PET-OMAD-S (machine-learned potential) predicts that ScHf2Nb (space group Pmm2) has a volume of 20.8 Å³ per atom.
PBE+U gives V6BaO16 (space group Amm2) a volume of 11.9 Å³ per atom.
PW91 gives SiGe (space group Pmma) ((100)-plane biaxial strain: -1.2%) a volume of 21.7 Å³ per atom.
DFT-r2SCAN gives perovskite TaSrNO2 (space group I4/mcm) ((100)-plane biaxial strain: +4.5%) a volume of 13.8 Å³ per atom.
MACE-MPA-0 (machine-learned potential) gives Li4In2GaAs (space group R-3m) a volume of 17.9 Å³ per atom.
rev-vdW-DF2 gives SnPbSi6 (space group P-42m) a volume of 24.5 Å³ per atom.
EAM (force field) predicts that Cu9NiPt2 (space group P4/mmm) has a volume of 11.7 Å³ per atom.
DFT-r2SCAN gives InSc2YN4 (space group P2/m) a volume of 12.6 Å³ per atom.
SevenNet-l3i5 (machine-learned potential) gives Ta2O5 (space group C2/m) (started as C2) a volume of 18.6 Å³ per atom. When Ta2O5 (Pmmm) is measured, the volume is 12.73 Å³/atom (diffraction).
rev-vdW-DF2 predicts that NbAlAs2Cl2 (space group P2/m) has a volume of 21.2 Å³ per atom.
CHGNet 0.3.0 (machine-learned potential) predicts that Ba2NF (space group P-3m1) (+4.5% biaxial strain in the (0001) plane) has a volume of 25.5 Å³ per atom.
DFT-PBEsol gives VZrHf2O8 (space group C2/m) a volume of 10.2 Å³ per atom.